Computed values

With GGA-PBEsol, we obtain for a TaWO$_4$(100) slab [Cmmm] (3.5 Å thick) an E$_{vac}$ − E$_F$ of 6.10 eV.
With GGA-PBE, we obtain for Ca2CuO2Cl2 [I4/mmm] a formation energy from the elements of -2.17 eV/atom.
Calculations on a neutral vacant O site ($\mathrm{Va_{O}}$) (4-fold site) in M'-YTaO$_4$ (24-site supercell) with r2SCAN+rVV10 yield a calculated largest E$_g$ near the Fermi energy of 2.428 eV and a calculated E$_{LUMO}$ − E$_{HOMO}$ of 1.504 eV. When YTaO4 (P2/c) is measured, the optical gap is 5.1 eV (at an unstated temperature, from absorption and luminescence, on a powder).
With r²SCAN, we obtain for a neutral N vacancy (site 6 of 6) in Sc8InGaAl2N12 [P-1] (24-atom cell) an average outward displacement of the defect's nearest neighbors of 0.060 angstrom and a max. displacement of host atoms of 0.066 angstrom.